{"compound": "AgTmTe2", "space_group": "R-3m, No. 166", "method": "HSEsol", "remark": "4f levels left out", "computed electronic band gap [eV]": 1.38}
{"compound": "Na2Be2AsP", "space_group": "P4mm", "method": "HSEsol", "computed electronic band gap [eV]": 2.03}
{"compound": "Li5ON", "space_group": "P3m1", "method": "hybrid DFT (HSE06)", "computed electronic band gap [eV]": 2.99}
{"compound": "Zr3Cd", "space_group": "Pm-3m", "method": "DFT (r2SCAN)", "computed electronic band gap [eV]": 0.00}
{"compound": "K4Rb2SbP", "space_group": "R-3m, No. 166", "method": "hybrid DFT (HSE06)", "computed electronic band gap [eV]": 1.60}
{"compound": "lithium cobalt dioxide (LiCoO2)", "space_group": "Pmmn, No. 59", "method": "hybrid DFT (HSE06)", "computed electronic band gap [eV]": 2.81}
{"compound": "Al2Hg5Br8", "space_group": "P-1, No. 2", "method": "r²SCAN+D4", "computed electronic band gap [eV]": 1.42}
{"compound": "PTeO3F3", "space_group": "P21/c, No. 14", "method": "DFT (r2SCAN)", "computed electronic band gap [eV]": 5.12}
{"compound": "CdPdO3", "space_group": "R-3", "method": "hybrid DFT (HSE06)", "computed electronic band gap [eV]": 2.46}
{"compound": "Ag2ReCl6", "space_group": "R-3", "method": "HSE06+D3", "computed electronic band gap [eV]": 2.54}
{"compound": "KYS2", "space_group": "R3m", "method": "hybrid DFT (HSE06)", "computed electronic band gap [eV]": 3.44, "experiment": "KYS2 (R-3m): band gap = 4.01 eV (doped, band edge in photoluminescence excitation)"}
{"compound": "lutetium oxyselenide (Lu2O2Se)", "space_group": "P63/mmc, No. 194", "method": "hybrid DFT (HSE06)", "computed electronic band gap [eV]": 2.98}
{"compound": "Re2TeSe3", "space_group": "P-1, No. 2", "method": "r²SCAN+rVV10", "computed electronic band gap [eV]": 1.02}
{"compound": "CuSi2P3", "space_group": "P31, No. 144", "method": "HSE06 with spin-orbit coupling", "computed electronic band gap [eV]": 0.78}
{"compound": "AlNaK2H6", "space_group": "Fm-3m, No. 225", "method": "r²SCANh", "computed electronic band gap [eV]": 3.67}
{"compound": "FeZr2P2", "space_group": "P63/mmc, No. 194", "method": "DFT (r2SCAN)", "computed electronic band gap [eV]": 0.00}
{"compound": "KNbB2O6", "space_group": "R-3, No. 148", "method": "r²SCAN+rVV10", "computed electronic band gap [eV]": 3.21}
{"compound": "zinc silicon diphosphide (ZnSiP2)", "space_group": "Pna21, No. 33", "method": "HSEsol", "computed electronic band gap [eV]": 2.12, "experiment": "ZnSiP2 (chalcopyrite, I-42d): band gap = 2.1 eV (earlier experiments on single crystals)"}
{"compound": "AuAsTe", "space_group": "Pca21, No. 29", "method": "hybrid DFT (HSE06)", "computed electronic band gap [eV]": 0.82}
{"compound": "caesium silver bismuth bromide double perovskite", "method": "G0W0 with spin-orbit coupling", "computed electronic band gap [eV]": 2.34, "experiment": "band gap = 2.22 eV (cubic double perovskite, powder, UV-Vis absorption)"}
{"compound": "Ba2PCl", "space_group": "Pnma, No. 62", "method": "hybrid DFT (HSE06)", "computed electronic band gap [eV]": 1.39}
{"compound": "Ti5Na2O8N2", "space_group": "Cm, No. 8", "method": "hybrid DFT (HSE06)", "computed electronic band gap [eV]": 3.27}
{"compound": "ScSO4Br", "space_group": "C2/c, No. 15", "method": "hybrid DFT (HSE06)", "computed electronic band gap [eV]": 5.04}
{"compound": "Bi2B3O6(BO3)", "space_group": "C2", "method": "hybrid DFT (HSE06)", "computed electronic band gap [eV]": 5.42}
{"compound": "TiHf2O6", "space_group": "P21/c, No. 14", "system": "no spin", "method": "hybrid DFT (HSE06)", "computed electronic band gap [eV]": 4.28}
{"compound": "FeKH3", "space_group": "P4/mmm, No. 123", "method": "DFT (r2SCAN)", "computed electronic band gap [eV]": 0.00}
{"compound": "Cs2Cu2TiSe4", "space_group": "P42/mcm", "method": "hybrid DFT (HSE06)", "computed electronic band gap [eV]": 2.23}
{"compound": "W2TlNaRb2O8", "space_group": "P-3m1, No. 164", "method": "hybrid DFT (HSE06)", "computed electronic band gap [eV]": 6.07}
{"compound": "caesium lithium molybdate (CsLiMoO4)", "space_group": "F-43m, No. 216", "method": "DFT (r2SCAN)", "computed electronic band gap [eV]": 4.91, "experiment": "optical gap = 4.2 eV (single crystal, optical absorption edge)"}
{"compound": "chalcopyrite zinc silicon diarsenide", "method": "hybrid DFT (HSE06)", "computed electronic band gap [eV]": 1.75, "experiment": "band gap = 1.74 eV (chalcopyrite, 298 K, pseudodirect)"}
{"compound": "Sc2SbAsO6", "space_group": "R3, No. 146", "method": "hybrid DFT (HSE06)", "computed electronic band gap [eV]": 4.36}
{"compound": "KErO2", "space_group": "R-3m", "method": "hybrid DFT (HSE06)", "remark": "4f levels left out", "computed electronic band gap [eV]": 5.64}